First-principles data

HSEsol gives SrIF (R-3m, rhombohedral) a volume of 29.3 Å³ per atom. PBE predicts that TaMn (Pm-3m, cubic) has a volume of 14.3 Å³ per atom. r2SCAN gives YRhP (P63/mmc) a volume of 18.6 Å³ per atom. r2SCAN gives ThCr2Si2-type KNi2Se2 (I4/mmm, tetragonal) a volume of 20.2 Å³ per atom. When KNi2Se2 (I4/mmm) is measured, the volume is 20.49 Å³/atom (300 K, diffraction). r2SCAN+U gives NaFeF4 (Cmcm, orthorhombic) a volume of 15.6 Å³ per atom. When NaFeF4 (P21/c) is measured, the volume is 12.99 Å³/atom (diffraction). PBE gives CrVO4-type InPO4 a volume of 12.7 Å³ per atom. In the lab, it shows a volume of 11.75 Å³/atom (diffraction). PBEsol predicts that NaRu2As2 (Pnma, orthorhombic) has a volume of 19.8 Å³ per atom. PBE predicts that RbAuO (Cmcm) has a volume of 24.9 Å³ per atom. r2SCAN predicts that CsReH8 (C2/m) has a volume of 14.2 Å³ per atom. r2SCAN+rVV10 gives Sr2MgIrO6 (I4/m) a volume of 12.1 Å³ per atom. PBE predicts that ScMg5Pt6Sn3 (P3m1, trigonal) has a volume of 19.5 Å³ per atom. PBE gives MgVH4 (R-3m, rhombohedral) a volume of 7.2 Å³ per atom.